{"compound": "SnCoMn2", "space_group": "F-43m, No. 216", "system": "Zn_Mn (next to 4 Co and 4 Mn), 1 in 16", "method": "r2SCAN", "density of electronic states g(E) within roughly 0.4 eV on either side of the Fermi level [states/eV per atom]": 0.703, "spin polarisation of the electronic states near the Fermi level [%]": -52.09, "total spin magnetic moment of the cell [μB]": 63.71, "largest on-site spin moment [μB]": 3.638}
{"compound": "Al2NiO4", "space_group": "I41/amd, No. 141", "system": "Cl_O, 1 in 16", "method": "MGGAC", "density of electronic states g(E) within roughly 0.4 eV on either side of the Fermi level [states/eV per atom]": 0.157, "spin polarisation of the electronic states near the Fermi level [%]": -100, "total spin magnetic moment of the cell [μB]": 7, "largest on-site spin moment [μB]": 1.758}
{"compound": "Lu2Si2O7", "space_group": "P41212, No. 92", "system": "V_O^0 (site 4 of 4), 44-atom cell", "method": "HSE06", "calculated largest eigenvalue gap in the neighborhood of the Fermi level [eV]": 4.345, "calculated energy separation between the highest filled and lowest empty states [eV]": 4.345, "lab value": "undoped Lu2Si2O7 (C2/m): optical gap 7.15 eV (10 K, exciton peak in synchrotron VUV luminescence excitation)"}
{"compound": "Ni9Hf7Ti2", "space_group": "Cm", "method": "PBEsol", "remark": "doubtful: the cell and its end members may not have kept one structure", "formation energy referenced to the P31m phases of NiTi and NiHf [meV per atom]": 13.58}
{"compound": "BiSb5SeTe8", "space_group": "Cm, No. 8", "system": "ultrathin sheet, 1 layer", "method": "mBEEF", "remark": "doubtful: it includes the strain energy of another functional's geometry", "ΔHf [eV atom⁻¹]": -0.1}
{"compound": "BiMg4SbP2O12", "space_group": "Amm2, No. 38", "method": "HSE06", "cell volume per atom [A^3/atom]": 12}
{"compound": "montroydite (HgO)", "space_group": "Pnma, No. 62", "method": "r2SCAN+D3(BJ)", "a [Å]": 6.686, "unit-cell parameter b [Å]": 5.494, "lattice parameter c [Å]": 3.534, "mass per unit volume [g/cm³]": 11.08, "mean nearest-neighbour distance [Å]": 2.057, "avg. distance from Hg to its 2 NNs [Å]": 2.060, "lab value": "a = 6.613, b = 5.521, c = 3.522 Å (diffraction, on the paper's own axes), density 11.14 g/cm³ (298 K)"}
{"compound": "NiPdGe", "space_group": "P4/nmm, No. 129", "system": "Ge_Ni^0, 24-atom cell", "method": "r2SCAN+rVV10", "density of electronic states g(E) within roughly 0.4 eV on either side of the Fermi level [states/eV per atom]": 0.426}
{"compound": "CrCdF6", "space_group": "R-3, No. 148", "system": "Bi_Cd, 1 in 4", "method": "HSE06", "calculated energy separation between the highest filled and lowest empty states [eV]": 0.000, "total spin magnetic moment of the cell [μB]": 9, "largest on-site spin moment [μB]": 2.276}
{"compound": "AlInCu2O4", "space_group": "Pmma, No. 51", "system": "Ag_Cu (site 1 of 2), 1 in 8", "method": "LDA", "substitutional energy [eV]": 0.5}
{"compound": "GaF3", "system": "(10-10)-cut slab, about 7 Å thick, with Cl for the outermost F", "method": "HSE06", "ionisation energy [eV]": 9.8}
{"compound": "IrRuBaAs2", "space_group": "I-4m2, No. 119", "system": "(100) facet, 6.1 Å film", "method": "PBEsol", "density of electronic states g(E) within roughly 0.2 eV on either side of the Fermi level [states/eV per atom]": 0.617}
{"compound": "L10 NiCo", "system": "(110) facet, 6.9 Å film", "method": "PBEsol", "net magnetic moment μ [Bohr magnetons per atom]": 1.2}
{"compound": "ordered TaW0.5Mo0.5", "space_group": "P4/mmm, No. 123", "system": "(110) facet, 9.1 Å film", "method": "WC", "density of electronic states g(E) within roughly 0.2 eV on either side of the Fermi level [states/eV per atom]": 0.871}
{"compound": "SnS", "space_group": "P4/nmm, No. 129", "system": "(100) facet, 10.4 Å film", "method": "MACE-MPA-0 (machine-learned potential)", "E_surf [J/m²]": 0.2}
{"compound": "ZrHfBa4O8", "space_group": "Cmmm, No. 65", "method": "SCAN", "remark": "doubtful: it includes the strain energy of another functional's geometry", "ΔHf [eV atom⁻¹]": -3.5}
{"compound": "IrLiNa2Cl6", "space_group": "R3, No. 146", "system": "Na_i^0, 40-atom cell", "method": "r2SCAN+D3(BJ)-ATM", "total spin magnetic moment of the cell [μB]": 1, "largest on-site spin moment [μB]": 0.228}
{"compound": "Bi2Ni2ZrMg", "space_group": "I-42d, No. 122", "system": "(110) facet, 6.6 Å film", "method": "LDA", "workfunction [eV]": 4.3}
{"compound": "Ir3Ca5O12", "space_group": "P-62m, No. 189", "system": "Se_O (4-fold site), 1 in 24", "method": "PBEsol", "substitutional energy [eV]": 3.0}
{"compound": "Hg3CdS2Te2", "space_group": "Amm2, No. 38", "method": "LDA", "calculated energy separation between the highest filled and lowest empty states [eV]": 0.000}
{"compound": "Y2Sc3AlN6", "space_group": "C2", "method": "r2SCAN", "a [Å]": 5.631, "unit-cell parameter b [Å]": 9.748, "lattice parameter c [Å]": 5.605}
{"compound": "CmCl3", "space_group": "P63/m, No. 176", "system": "(10-10) facet, 6.4 Å film", "method": "HSE12", "largest on-site spin moment [μB]": 6.767}
{"compound": "ordered Hg0.5Zn0.5S", "space_group": "Pmc21, No. 26", "method": "SevenNet-l3i5 (machine-learned potential)", "cell volume per atom [A^3/atom]": 23}
{"compound": "TiN", "space_group": "Pm-3m, No. 221", "method": "PBEsol", "cell volume per atom [A^3/atom]": 11, "lab value": "TiN (Fm-3m): volume 9.49 Å³/atom (diffraction)"}
{"compound": "Co6NbTi5", "space_group": "Immm, No. 71", "method": "MACE-MPA-0 (machine-learned potential)", "incompressibility [GPa]": 163}
{"compound": "AuSb2F12", "space_group": "P-1, No. 2", "system": "V_F^0 (site 4 of 6), 30-atom cell, from the pure elements", "method": "HSE06+D3(BJ)", "remark": "doubtful: it includes the strain energy of another functional's geometry", "formation enthalpy [eV]": 2.2}
{"compound": "Ti3ZrC3N", "space_group": "R3m, No. 160", "system": "V_Zr^0, 32-atom cell", "method": "PBEsol", "density of electronic states g(E) within roughly 0.4 eV on either side of the Fermi level [states/eV per atom]": 0.223}
{"compound": "CdI2-type SiS2", "space_group": "P-3m1, No. 164", "system": "Pb_Si, 1 in 9", "method": "rVV10", "substitutional energy [eV]": 2.7}
{"compound": "WTiB2", "space_group": "Amm2, No. 38", "system": "V_B^0 (site 1 of 2), 28-atom cell, from the pure elements", "method": "r2SCAN+SOC", "formation enthalpy [eV]": 3.0}
{"compound": "GaPd2MgSr", "space_group": "I-4m2, No. 119", "method": "LDA", "density of electronic states g(E) within roughly 0.4 eV on either side of the Fermi level [states/eV per atom]": 0.456}
{"compound": "CrTlBF6", "space_group": "P1, No. 1", "method": "HLE17", "largest on-site spin moment [μB]": 3.808}
{"compound": "Cd4SSe2Te", "space_group": "I-42m", "system": "(100) surface, 15.3 Å film", "method": "PBEsol", "remark": "doubtful: the cell's symmetry or starting geometry may have kept it from a lower structure", "E_surf [J/m²]": 0.7}